Ag4Ge (P4/nbm) was studied in r²SCAN+SOC, where its atomic volume equals 18.2 Å³/atom.
Within r²SCAN+D3(BJ), C₄H₄N₈O₂ (No. 14) (at 6 gigapascals) (remark: without LO-TO splitting) is found to have a highest Γ-point phonon frequency of 3346 cm^-1.
Experiment gives Lu2O3 (I213) a volume of 13.94 Å³/atom (diffraction). Within GAM, hexagonal lutetium oxide is found to have an atomic volume of 13.6 Å³/atom.
Within HSE, O₆Rh₂Sr (No. 162) (remark: doubtful) is found to have an E_f of -1.09 eV per atom.
C₁₆H₁₁ClO (No. 1) (+2.25% [010] uniaxial strain, lateral dimensions fixed) was studied in HISS, where its calculated direct gap E_g,dir equals 3.415 eV and its harmonic mean of the directional hole effective masses equals 2.887 mₑ.
Within GLLB-SC, SrCu2O2 (I41/amd) is found to have a harmonic mean of the directional hole effective masses of 1.090 mₑ.
Measurements on Li2S (Fm-3m) find a volume of 15.62 Å³/atom (diffraction). Within r²SCAN, antifluorite lithium sulfide (No. 225) is found to have an atomic volume of 15.5 Å³/atom.
Within rVV10, CHF3 (P63) (at 8 GPa) is found to have an atomic volume of 8.6 Å³/atom.
Within r²SCAN, CrMn₃Ni₂ (No. 38) (at 4 gigapascals) is found to have an a-axis lattice constant of 4.008 Å, a cell length b of 2.405 Å, a c-axis lattice parameter of 12.92 Å, a ρ of 8.909 g/cc, a ⟨d_NN⟩ of 2.403 Å and a shortest Mn nearest-neighbour distance of 2.399 Å.
Co₄Ir₂NiRh (No. 123) was studied in r²SCAN (remark: doubtful), where its C44 equals 146.8 GPa, its orbital moment m_orb of the most strongly magnetic element equals 0.095 μ_B, its ν (Hill average) equals 0.306, its polycrystalline longitudinal elastic wave velocity v_l equals 5.307 km/s, its polycrystalline transverse sound velocity equals 2.807 km/s and its Debye temperature from elastic wave velocities equals 403.8 K.
Within MACE-MPA-0 (machine-learned potential), La2RhIn4Ge2 (I4/mmm) is found to have a K_0 of 63 GPa.
Within DD-r²SCANH, ScTiTaO6 (P-31c) is found to have a calculated bandgap energy of 4.95 eV.
As measured, unstrained GeSe2 (amorphous) has an optical gap of 2.25 eV. Within GGA-PBEsol, germanium diselenide (GeSe₂) (No. 92) (strained +4.5% in shear between [100] and [001]) is found to have a calculated bandgap energy of 0.85 eV.
Ag₃IrNiPt₂ (No. 8) was studied in HSE (remark: doubtful), where its atomic volume equals 15.6 Å³/atom.
STe₇V₂W₂ (No. 156) ((0001)-plane biaxial strain: -2%) was studied in r²SCAN+rVV10, where its ε_zz (z normal to the (0001) plane) equals 0.949 %.
Within GGA-PBEsol, Cd₃MgTe₆Zn₂ (No. 156) is found to have a calculated bandgap energy of 0.85 eV.
Within GGA-PBEsol, Hg₂Mg₂Se₅Zn (No. 44) is found to have a polycrystalline transverse sound velocity of 1.678 km/s and a Debye temperature from elastic wave velocities of 188.8 K.
Within HSE, Co₂Fe₂Ga₂NiRh (No. 115) is found to have an E_f of -0.54 eV per atom.
FeOP (No. 14) was studied in HSE (remark: doubtful), where its calculated bandgap energy equals 1.64 eV.
CrHfMo₂N₄ (No. 156) was studied in r²SCAN, where its magnetic moment per atom equals 0.33 μ_B/atom.
La₃Rh₄Sn₄ (No. 71) was studied in PET-OMAD-S (machine-learned potential) (remark: doubtful: it relaxed to a cell whose proportions differ from the given one's by over 8%), where its atomic volume equals 22.6 Å³/atom.
Within r²SCAN, H₂KO₃PSe (No. 8) (strained +2.4% in shear between [100] and [010]) is found to have a ⟨d_NN⟩ of 1.519 Å, a shortest P nearest-neighbour distance of 1.527 Å and a maximum first-shell P–neighbour separation r_max of 1.584 Å.
Within GGA-PBEsol, AgCoRu₆ (No. 10) is found to have an E_f of 0.27 eV per atom.
Within r²SCAN, mawsonite Cu₆Fe₂S₈Sn (remark: not the ground state) is found to have an E_f of -0.44 eV per atom.